Simulation summary

ceria (CeO2) by LDA -> theoretical smallest direct gap 2.073 eV [measured: smallest direct gap = 3.27 eV (cubic fluorite, powder, UV-vis absorption)]
CuPt-ordered InAs0.5Sb0.5 by PBEsol -> volume 31.4 Å³ per atom
WSiC2 [Cm], +0.5% uniaxial strain along [100] by PBEsol -> volume 11.5 Å³ per atom
Sc2BAlN4 [P4/mmm] by PBEsol -> formation enthalpy -0.82 eV per atom